Simulation summary

cubic HfRu3B (Pm-3m) / DFT-r2SCAN / states at Fermi level with spin-orbit coupling 0.41 per eV per atom / cohesive energy with spin-orbit coupling 6.62 eV/atom
orthorhombic LaYGa2 (Amm2) / DFT-r2SCAN / elastic constant (C11) 110 GPa / elastic constant (C12) 37.3 GPa / elastic constant (C13) 33.4 GPa / elastic constant (C22) 102 GPa / elastic constant (C23) 39.0 GPa / elastic constant (C33) 90.9 GPa
monoclinic La4AuAsS2 (P2/m) / r²SCAN+rVV10 / elastic constant (C11) 114 GPa / elastic constant (C12) 52.1 GPa / elastic constant (C13) 64.6 GPa / elastic constant (C22) 114 GPa / elastic constant (C23) 58.0 GPa / elastic constant (C33) 101 GPa
Nb6VCr (I4/mmm) / DFT-r2SCAN / plasma frequency 5.37 eV / rms Fermi velocity 4.09 ×10⁵ m/s / resistivity times mean free path 7.52 ×10⁻¹⁶ Ω m² / lowest plasma frequency 4.33 eV / highest plasma frequency 5.82 eV / resistivity times mean free path along best axis 6.28 ×10⁻¹⁶ Ω m²
Mg(H2PO4)2·2H2O (P21/c) / r²SCAN+rVV10 shifted to the HSE06 gap / refractive index at 589 nm (perpendicular to the bc plane) 1.52 / refractive index at 589 nm (along b) 1.55 / refractive index at 589 nm (along c) 1.56
tetragonal CrFePt14 (P4/mmm) / DFT-r2SCAN / nearest neighbours (Cr–Pt) 2.73 Å / nearest neighbours (Fe–Pt) 2.73 Å / nearest neighbours (Pt–Pt) 2.73 Å
CdUBr6 (C2/m) / r²SCAN+rVV10 / effective density of valence states at 300 K 3.1e+20 per cm³ / distance to the next valence band of its spin 0.03 eV / distance to the valence top of the other spin 1.26 eV
Ca3Pd3TlPb2 (Amm2) / DFT-r2SCAN / absorption of a small sphere in water (400 to 700 nm) 24 μm²/μm³ / absorption of a small sphere in water (700 to 1350 nm) 5.3 μm²/μm³
orthorhombic (NH4)2BeF4 (Pnma) / r²SCAN+rVV10 / volume 7.5 Å³/atom [experiment: volume = 7.87 Å³/atom (diffraction)]
monoclinic Pd8PtTe2 (C2/m) / DFT-r2SCAN / electrons per atom (filled shells, Pd 4d) 9.3 / band centre from the Fermi level (filled shells, Pd 4d) -2.72 eV / electrons per atom (filled shells, Pt 5d) 9.1 / band centre from the Fermi level (filled shells, Pt 5d) -2.56 eV / electrons per atom (filled shells, Te 5s) 1.7 / band centre from the Fermi level (filled shells, Te 5s) -12.44 eV
tetragonal Cu2InGaTe4 (I-42m) / r²SCAN+rVV10 / mean Bader basin volume (Cu) 17.0 Å³ / mean Bader basin volume (In) 24.3 Å³ / mean Bader basin volume (Ga) 18.4 Å³ / mean Bader basin volume (Te) 37.5 Å³
rhombohedral KDyS2 (R-3m) / r²SCAN+rVV10 / electrons per atom (filled shells, K 3p) 6.0 / band centre from the valence band top (filled shells, K 3p) -12.73 eV / electrons per atom (filled shells, Dy 5d) 1.8 / electrons per atom (filled shells, S 3p) 4.9 / band centre from the valence band top (filled shells, S 3p) -1.47 eV
monoclinic C12H10CoN6O6 (P21/c) / r²SCAN+rVV10 shifted to the HSE06 gap / refractive index at 589 nm (along b) 1.62 / refractive index at 589 nm (at 25° from a) 1.69 / refractive index at 589 nm (at 15° from c) 1.87
orthorhombic BiFe(SeO3)3 (P212121) / r²SCAN+U / largest spin moment within a sphere 4.01 μB / mean spin splitting in the top 1 eV of filled states 0.013 eV / mean spin splitting in the bottom 1 eV of empty states 0.006 eV / best other order less best altermagnet 2.7 meV per magnetic atom
tetragonal La2ScRh4As3 (P-4m2) / DFT-r2SCAN / wavelength (dip in reflectance) 530 nm / reflectance (dip in reflectance) 43 %
CuMgF6 (P312) / DFT-r2SCAN / energy above hull 103 meV/atom / cohesive energy 3.53 eV/atom / density 3.85 g/cm³